Compound & Symmetry & System & Functional & Volume [Å^3/atom] & expt. \\
\hline
TaWMo₂C₄ & #10 & - & HISS+SOC & 10.2 & - \\
NiSi (nickel monosilicide) & #59 & - & MS-B86bl & 11.4 & NiSi (Pnma): volume 12.09 Å³/atom (diffraction) \\
Ag2ZnSnS4 & I-4 & - & SevenNet-l3i5 (machine-learned potential) & 23.7 & - \\
MoSeTe & #160 & (0001) biaxial strain, ε = +3% & rev-vdW-DF2 & 23.8 & - \\
ordered MoGe₀.₅Si₁.₅ & #38 & - & r2SCAN meta-GGA & 13.8 & - \\
Co3Cu2Ge & Cmmm & - & MACE-MPA-0 (machine-learned potential) & 11.6 & - \\
CaMgSe₂ & #160 & - & r2SCAN meta-GGA & 23.4 & - \\
PbS2 & P42/mnm & - & r2SCAN+SOC & 26.7 & - \\